orthorhombic ZnAs by HSE06 hybrid DFT -> ΔE_f -0.21 eV atom⁻¹
tetragonal CeCoIn5 (space group P4/mmm) by r2SCAN+D3 -> elastic stiffness coefficient c33 135 GPa, elastic stiffness coefficient c44 41.2 GPa, elastic stiffness coefficient c66 46.8 GPa
inverse spinel NiFe2O4 (space group Imma) by r2SCAN+rVV10 (remark: in the model cell's axes, which needn't be the real crystal's) -> elastic stiffness coefficient c11 318 GPa, elastic stiffness coefficient c12 138 GPa, elastic stiffness coefficient c13 155 GPa, elastic stiffness coefficient c33 276 GPa, elastic stiffness coefficient c44 78.3 GPa, elastic stiffness coefficient c66 60.1 GPa
cubic EuB6 (space group Pm-3m) by vdW-DF-cx -> shear modulus of a randomly oriented polycrystal 105 GPa, isotropic modulus of elasticity E 256 GPa, isotropic Poisson ratio ν 0.225, elastic stiffness coefficient c11 442 GPa, elastic stiffness coefficient c12 12.4 GPa, elastic stiffness coefficient c13 12.4 GPa; vs experiment: C11 = 415 GPa (single crystal, 200 K, ultrasonic), C12 = 42 GPa (single crystal, 200 K, ultrasonic)
BaMnF4 (space group Cmc21) by vdW-DF3-opt2 -> elastic stiffness coefficient c33 62.2 GPa, elastic stiffness coefficient c44 18.8 GPa, elastic stiffness coefficient c66 22.8 GPa
orthorhombic Cs3Cu2I5 (space group Pnma) by r2SCAN meta-GGA -> cell volume per atom 43.6 Å^3/atom; vs experiment: volume = 42.57 Å³/atom (diffraction)
CdI2-type VCl2 (space group P-3m1) by revPBE (remark: it relaxed far from the starting structure; in its own antiferromagnetic order) -> net magnetization 0.00 μB/atom
orthorhombic Cs2ZnSn3Se8 (space group P212121) by revPBE (remark: it relaxed far from the starting structure) -> ΔE_f -0.68 eV atom⁻¹
trirutile CoSb2O6 by HSE06 hybrid DFT -> calculated min. direct gap 1.99 eV; vs experiment: optical gap = 1.82 eV (powder, UV-visible spectroscopy)
filled skutterudite CeFe4P12 by rev-vdW-DF2 -> length of lattice vector a 7.775 Å; vs experiment: a = 7.792 Å (filled skutterudite, X-ray diffraction)
chalcopyrite AgGaSe2 (space group I-42d) by rev-vdW-DF2 -> shear modulus of a randomly oriented polycrystal 14.9 GPa, isotropic modulus of elasticity E 41.0 GPa, isotropic Poisson ratio ν 0.373, elastic stiffness coefficient c11 70.6 GPa, elastic stiffness coefficient c12 47.6 GPa, elastic stiffness coefficient c13 47.0 GPa; vs experiment: C11 = 80.1 GPa (inelastic neutron scattering), C12 = 51.6 GPa (inelastic neutron scattering), C13 = 52.6 GPa (inelastic neutron scattering)
Mn5Si3-type Zr5Si3 (space group P63/mcm) by rev-vdW-DF2 -> compressional wave velocity v_p 6.45 km s⁻¹, shear sound velocity 3.78 km s⁻¹, Θ_D 466 K; vs experiment: Debye temperature = 434 K (calorimetric, low-temperature specific heat)
perovskite YTiO3 (space group Pnma) by vdW-DF2 -> spin moment of titanium 0.67 μB; vs experiment: ordered moment = 0.77 μB (powder, for Ti, low temperature, neutron diffraction)
orthorhombic BiCu3S3 (space group P212121) by PBE+D3 (remark: it relaxed far from the starting structure) -> length of lattice vector a 6.271 Å, lattice parameter b 7.466 Å, unit cell dimension c 10.482 Å; vs experiment: a = 6.716, b = 7.723, c = 10.395 Å (diffraction, on the paper's own axes)
orthorhombic Cd4P2I3 (space group Pbca) by rVV10 -> cell volume per atom 30.1 Å^3/atom; vs experiment: volume = 28.83 Å³/atom (diffraction)
monoclinic SrCrO4 (space group P21/c) by rev-vdW-DF2 -> length of lattice vector a 6.738 Å, lattice parameter b 7.402 Å, unit cell dimension c 8.602 Å, unit-cell angle β 126.65 degrees; vs experiment: a = 7.065, b = 7.376, c = 6.741 Å (monazite-type, P21/n setting, powder XRD, on the paper's own axes)
vacancy-ordered double perovskite Rb2SnBr6 (space group Fm-3m) by rVV10 -> cell volume per atom 33.8 Å^3/atom
GdAlO3 perovskite (space group Pnma) by r2SCAN+D3 -> bulk modulus B 208 GPa; vs experiment: bulk modulus = 203 GPa (perovskite, adiabatic aggregate value)
tetragonal AuI (space group P42/ncm) by DFT (PBEsol) -> cell volume per atom 31.3 Å^3/atom; vs experiment: volume = 32.48 Å³/atom (diffraction)
cubic CoPt3 (space group Pm-3m) by HSEsol -> ΔE_f -0.29 eV atom⁻¹
rock-salt PbS by vdW-DF3-opt2 (remark: without LO-TO splitting) -> highest phonon wavenumber at q = 0 (without LO–TO splitting) 69 cm-1; vs experiment: highest zone-centre phonon = 65 cm⁻¹ (at 300 K)
orthorhombic Ni3(BO3)2 (space group Pnnm) by B3LYP (remark: of the electrons alone, at long wavelengths) -> index of refraction (n) 1.93, n_max − n_min 0.0573
gupeiite (Fe3Si) by r2SCAN+rVV10 -> length of lattice vector a 5.605 Å; vs experiment: a = 5.64 Å
monoclinic TaCl4 (space group C2/m) by r2SCAN meta-GGA -> ΔE_f -1.57 eV atom⁻¹; vs experiment: formation enthalpy = -705 kJ/mol, or -1.461 eV/atom (monoclinic, 298 K)
rock-salt LiBr (space group Fm-3m) by r2SCAN meta-GGA -> shear modulus of a randomly oriented polycrystal 18.5 GPa, isotropic modulus of elasticity E 45.5 GPa, isotropic Poisson ratio ν 0.228, elastic stiffness coefficient c11 48.0 GPa, elastic stiffness coefficient c12 17.8 GPa, elastic stiffness coefficient c13 17.8 GPa; vs experiment: shear modulus = 14.7 GPa (rock salt, 300 K, Hill average of single-crystal elastic constants, ultrasonic pulse), Young's modulus = 37.67 GPa (NaCl structure, polycrystal, 298 K, Voigt-Reuss-Hill average of single-crystal constants, from single-crystal elastic constants), Poisson's ratio = 0.256 (298 K, isotropic value quoted from compiled elastic data), C11 = 39.4 GPa (single crystal, 298 K), C12 = 18.8 GPa (single crystal, 298 K)
orthorhombic GdScO3 (space group Pnma) by r2SCAN+rVV10 -> cell volume per atom 12.4 Å^3/atom; vs experiment: volume = 12.47 Å³/atom (diffraction)
α-Zr by optB88-vdW -> cell volume per atom 23.1 Å^3/atom; vs experiment: volume = 23.28 Å³/atom (diffraction)
Bi2Ge3O9 (space group P63/m) by r2SCAN+D4 -> cell volume per atom 14.8 Å^3/atom; vs experiment: volume = 14.86 Å³/atom (diffraction)
hexagonal HoB2 (space group P6/mmm) by HSEsol -> length of lattice vector a 3.257 Å, unit cell dimension c 3.789 Å; vs experiment: a = 3.281 Å (AlB2 type)
monoclinic KAsSe2 (space group Cc), cell and ions relaxed in r2SCAN+rVV10 by r2SCAN0 -> calculated energy band gap 3.12 eV
alpha-GaN, cell and ions relaxed in r2SCAN+rVV10 by r2SCAN meta-GGA (remark: of the electrons alone, at long wavelengths) -> index of refraction (n) 2.32, n_max − n_min 0.0347; vs experiment: refractive index = 2.32 (at 1550 nm)
pyrophanite (MnTiO3) by r2SCAN+U (remark: in its own antiferromagnetic order) -> net magnetization 0.00 μB/atom